First-principles data

Within rev-vdW-DF2, LaPt in Cmcm is found to have a volume per atom of 25 Å³/atom.

Within rev-vdW-DF2, MnP-type NiSi in Pnma is found to have a volume per atom of 12 Å³/atom. Experimentally, it has a volume of 12.10 Å³/atom (diffraction).